Calculated properties

Calculations on Hf2AuB2 (space group Cmmm) with rev-vdW-DF2 (remark: doubtful: it includes the strain energy of another functional's geometry) yield an E$_{form}$ of -0.82 eV atom⁻¹.
Calculations on BaMg$_{3}$Te$_{4}$ (barium magnesium telluride) (space group P4/mmm, tetragonal) with r2SCAN meta-GGA yield an E$_{form}$ of -1.11 eV atom⁻¹.
Calculations on Na$_{2}$ScInI$_{6}$ (sodium scandium indium iodide) (space group R3, rhombohedral) with r²SCAN+SOC yield an E$_{form}$ of -1.38 eV atom⁻¹.
With PET-MAD-S 1.6 (machine-learned potential), we obtain for Cd$_{4}$Hg$_{2}$SeTe$_{5}$ (space group P3m1, trigonal) an E$_{form}$ of -0.47 eV atom⁻¹.
With r2SCAN meta-GGA, we obtain for K$_{2}$Li$_{2}$ThS$_{4}$ (potassium lithium thorium sulfide) (space group C2/m, monoclinic) an E$_{form}$ of -1.83 eV atom⁻¹.
With HSE06 hybrid DFT, we obtain for Ca$_{4}$LaYSe$_{6}$ (calcium lanthanum yttrium selenide) (space group C2/m, monoclinic) an E$_{form}$ of -2.14 eV atom⁻¹.
With PET-OMAD-S (machine-learned potential), we obtain for Y2CuGa (space group Fm-3m) an E$_{form}$ of -0.44 eV atom⁻¹.
Calculations on GaCdAsS (space group R3m, rhombohedral) with DFT (PBEsol) yield an E$_{form}$ of -0.47 eV atom⁻¹.
With DFT (PBEsol), we obtain for LiYSSe (space group Cmm2, orthorhombic) an E$_{form}$ of -1.77 eV atom⁻¹.
Calculations on W$_{4}$Se$_{3}$STe$_{4}$ (space group Pm, monoclinic) with rVV10 yield an E$_{form}$ of -0.23 eV atom⁻¹.
With DFT (PBEsol), we obtain for the Sc-La-Pt-Al compound ScLaPt$_{2}$Al$_{2}$ (space group P-3m1, trigonal) an E$_{form}$ of -1.04 eV atom⁻¹.
With HSE06 hybrid DFT, we obtain for Hg$_{2}$Ge$_{2}$P$_{3}$Bi (space group C2, monoclinic) an E$_{form}$ of 0.08 eV atom⁻¹.
With SevenNet-0 (machine-learned potential), we obtain for the In-Pb compound InPb (space group P4/mmm, tetragonal) an E$_{form}$ of -0.01 eV atom⁻¹. Measurements on InPb (alloy, Fm-3m) find a formation enthalpy of 2.594 kJ/mol (315 K, liquid tin solution calorimetry).
Calculations on Al$_{3}$B$_{2}$N$_{4}$Sb (space group R3m, rhombohedral) with r2SCAN meta-GGA yield an E$_{form}$ of -0.71 eV atom⁻¹.
With PET-OMAD-S (machine-learned potential), we obtain for BiScS$_{3}$ (bismuth scandium sulfide) (space group P2$_{1}$/m, monoclinic) an E$_{form}$ of -1.17 eV atom⁻¹.
With TPSS, we obtain for Mn$_{2}$La$_{4}$Ca$_{2}$ON (space group I4/mmm, tetragonal) (remark: doubtful: it includes the strain energy of another functional's geometry) an E$_{form}$ of -0.64 eV atom⁻¹.